First-principles data

Task: estimate the DFT-PBEsol result for rocksalt magnesium sulphide [Fm-3m].
Answer: Poisson's ratio (Hill average) 0.217, longitudinal speed of sound in a polycrystal 7.528 km/s, transverse speed of sound in a polycrystal 4.525 km/s and elastic Debye temperature 575.6 K

Task: estimate the DFT-PBEsol result for cesium silver bismuth chloride double perovskite.
Answer: Poisson's ratio (Hill average) 0.350, longitudinal speed of sound in a polycrystal 3.169 km/s, transverse speed of sound in a polycrystal 1.523 km/s and elastic Debye temperature 163.3 K

Task: estimate the DFT-PBEsol result for cesium auride [Pm-3m].
Answer: Poisson's ratio (Hill average) 0.271, longitudinal speed of sound in a polycrystal 1.849 km/s, transverse speed of sound in a polycrystal 1.037 km/s and elastic Debye temperature 104.3 K
Experimentally, it has a Debye temperature of 72 K (CsCl type, 4.2 K, from recoil-free fraction relative to metallic Au, at 1 bar, 197Au Mössbauer spectroscopy).

Task: estimate the PET-OMAD-S (machine-learned potential) result for fcc lanthanum.
Answer: Poisson's ratio (Hill average) 0.472, longitudinal speed of sound in a polycrystal 2.094 km/s, transverse speed of sound in a polycrystal 0.486 km/s and elastic Debye temperature 51.11 K
Measurements on it find a Poisson's ratio of 0.28 (fcc, polycrystal, derived from measured elastic moduli) and a Debye temperature of 140 K (β, calorimetric). Measurements on La (P63/mmc) find a longitudinal speed of sound of 2.8 km/s and a transverse speed of sound of 1.5 km/s.

Task: estimate the DFT-PBEsol result for C15 LaPt2.
Answer: Poisson's ratio (Hill average) 0.308, longitudinal speed of sound in a polycrystal 4.162 km/s, transverse speed of sound in a polycrystal 2.190 km/s and elastic Debye temperature 271.6 K
In experiments on it, the Debye temperature is 236 K.

Task: estimate the DFT-PBEsol result for alpha-Ti [P63/mmc] (remark: doubtful).
Answer: Poisson's ratio (Hill average) 0.332, longitudinal speed of sound in a polycrystal 6.122 km/s, transverse speed of sound in a polycrystal 3.071 km/s and elastic Debye temperature 401.3 K
Experiment gives it a Poisson's ratio of 0.32 (commercially pure), a longitudinal speed of sound of 6.07 km/s (298 K), a transverse speed of sound of 3125 m/s, or 3.125 km/s (298 K) and a Debye temperature of 420 K (α, calorimetric).

Task: estimate the DFT-PBEsol result for half-Heusler zirconium nickel tin [F-43m].
Answer: Poisson's ratio (Hill average) 0.253, longitudinal speed of sound in a polycrystal 5.491 km/s, transverse speed of sound in a polycrystal 3.157 km/s and elastic Debye temperature 393.7 K
When it is measured, the Poisson's ratio is 0.249 (half-Heusler, polycrystal, RUS) and the Debye temperature is 398 K (from elastic constants, speeds of sound).

Q: What does DFT-PBEsol give for hexagonal Li3P [P63/mmc] (+1% biaxial strain in the (11-20) plane)?
A: The Poisson's ratio (Hill average) is 0.158, the longitudinal speed of sound in a polycrystal is 7.532 km/s, the transverse speed of sound in a polycrystal is 4.798 km/s and the elastic Debye temperature is 642.5 K.

Task: estimate the DFT-PBEsol result for antiperovskite Sc3AlC.
Answer: Poisson's ratio (Hill average) 0.176, longitudinal speed of sound in a polycrystal 8.317 km/s, transverse speed of sound in a polycrystal 5.212 km/s and elastic Debye temperature 653.6 K

Task: estimate the DFT-PBE result for rocksalt rubidium chloride [Fm-3m].
Answer: Poisson's ratio (Hill average) 0.272, longitudinal speed of sound in a polycrystal 3.025 km/s, transverse speed of sound in a polycrystal 1.694 km/s and elastic Debye temperature 167.7 K
Experiment gives it a Poisson's ratio of 0.29 (cubic, 293 K, polycrystal average from single-crystal data), a longitudinal speed of sound of 3.093 km/s (NaCl structure, polycrystal, derived from elastic constants and density, VRH average), a transverse speed of sound of 1.658 km/s (rock salt, 298 K, Hill average of single-crystal elastic constants, ultrasonic pulse) and a Debye temperature of 169 K (NaCl structure, 298 K, from elastic constants, from room-temperature elastic constants).

Q: What does DFT-PBEsol give for gallium(III) arsenide?
A: The Poisson's ratio (Hill average) is 0.243, the longitudinal speed of sound in a polycrystal is 4.889 km/s, the transverse speed of sound in a polycrystal is 2.848 km/s and the elastic Debye temperature is 332.3 K.
Experiment gives it a Poisson's ratio of 0.29 (sphalerite), a longitudinal speed of sound of 5.12 km/s, a transverse speed of sound of 3.35 km/s (300 K) and a Debye temperature of 360 K (zinc blende, calorimetric).

Task: estimate the DFT-PBEsol result for potassium hydride [Fm-3m].
Answer: Poisson's ratio (Hill average) 0.199, longitudinal speed of sound in a polycrystal 4.432 km/s, transverse speed of sound in a polycrystal 2.716 km/s and elastic Debye temperature 318.5 K

Task: estimate the PET-OMAD-S (machine-learned potential) result for antifluorite potassium monoxide.
Answer: Poisson's ratio (Hill average) 0.320, longitudinal speed of sound in a polycrystal 4.378 km/s, transverse speed of sound in a polycrystal 2.251 km/s and elastic Debye temperature 271.4 K

Task: estimate the DFT-PBE result for antifluorite lithium sulphide.
Answer: Poisson's ratio (Hill average) 0.183, longitudinal speed of sound in a polycrystal 7.194 km/s, transverse speed of sound in a polycrystal 4.483 km/s and elastic Debye temperature 589.5 K

Task: estimate the DFT-PBEsol result for Ba2MgWS6 [Fm-3m].
Answer: Poisson's ratio (Hill average) 0.333, longitudinal speed of sound in a polycrystal 4.526 km/s, transverse speed of sound in a polycrystal 2.265 km/s and elastic Debye temperature 267.8 K

Task: estimate the DFT-PBE result for BN [F-43m].
Answer: Poisson's ratio (Hill average) 0.117, longitudinal speed of sound in a polycrystal 15.94 km/s, transverse speed of sound in a polycrystal 10.50 km/s and elastic Debye temperature 1888 K
When it is measured, the Poisson's ratio is 0.12 (single crystal, dense-aggregate value from single-crystal elastic constants), the longitudinal speed of sound is 16000 m/s (zinc blende, orientational average, inelastic X-ray scattering), the transverse speed of sound is 10780 m/s (zincblende, orientational average, from measured elastic moduli) and the Debye temperature is 1700 K (zincblende, derived from infrared spectrum, infrared spectroscopy).